Simulation summary

Formula, Space group, Case, Method, Remark, Highest-frequency Γ mode without LO–TO splitting [1/cm], experiment
ordered Si0.5Ge0.5, Cm, (010) in-plane biaxial strain of +1.6%, MACE-MPA-0 (machine-learned potential), without LO-TO splitting, 389, "Si0.5Ge0.5 (diamond-type random alloy, Fd-3m): highest zone-centre phonon 490 cm⁻¹ (film, 300 K, Raman scattering)"
sphalerite (ZnS), -, at 6 gigapascals, DFT-PBE, without LO-TO splitting, 297, "ZnS (F-43m) at ambient pressure: highest zone-centre phonon 277.5 cm⁻¹ (16 K, Raman scattering)"
W3CrN4, P3m1, -, PET-OMat-S (machine-learned potential), without LO-TO splitting, 708, -
Na3CaLaSe4, P-43m, -, DFT-PBEsol, without LO-TO splitting, 255, -
GeSi3, P-4m2, -, Tersoff (force field), without LO-TO splitting, 518, "Si0.75Ge0.25 (diamond-type random alloy, Fd-3m): highest zone-centre phonon 502 cm⁻¹ (film, 300 K, Raman scattering)"
MoC2, P6_222, -, DFT-PBEsol, without LO-TO splitting, 703, -
rhombohedral KAsF6, R-3, -, DFT-PBE, without LO-TO splitting, 641, "highest zone-centre phonon 703 cm⁻¹ (powder, infrared absorption)"
In3AlSb3As, Pmmm, -, PET-MAD-S 1.6 (machine-learned potential), without LO-TO splitting, 211, -